First-principles data

Compound	Space group	Functional	Remark	Result	experiment
Nb6PbTe	P4/nmm	r2SCAN+rVV10	-	volume 20 Å^3/atom	-
Co4FeGe2Ti	I41/amd, tetragonal	r2SCAN	-	bulk modulus 202 GPa	-
ordered Mg0.4Cd0.2Zn0.4S	I-4m2, tetragonal	HSE06	-	E_f -1.2 eV/atom	-
BiNSr3	Pm-3m, cubic	HSE06	-	theoretical band gap 0.9 eV	band gap = 0.89 eV (powder, diffuse reflectance)
AlBFeO12P3	P-3, trigonal	PBE0	the magnetic order is undecided	largest local moment 4.03 Bohr magnetons; J_s 0.00 T	-
GeLiNbO5	P21/c, monoclinic	HSE06	-	theoretical minimum direct band gap 5.04 eV; theoretical fundamental gap including spin–orbit effects 5.03 eV	-
cesium metatitanate	Cmce, orthorhombic	r2SCAN+U	-	shear modulus μ 14 GPa; Young's modulus 37 GPa	-
As2Ca3F4	Pmm2, orthorhombic	r2SCAN	-	volume 17 Å^3/atom	-
BiAlS3	Pnma	r2SCAN with the gap of HSE06, with independent particles	-	k_film(248 nm) 2.44; Re(ñ) of the film at 248 nm 2.80	-
MoRuV2	Fm-3m, cubic	r2SCAN	-	bulk modulus 259 GPa	-
Mo2Si6Ti	Fmmm, orthorhombic	r2SCAN	-	shear modulus μ 159 GPa; Young's modulus 373 GPa	-
Mg3N7Zr4	I4/mmm, tetragonal	r2SCAN+rVV10	-	shear modulus μ 164 GPa; Young's modulus 396 GPa	-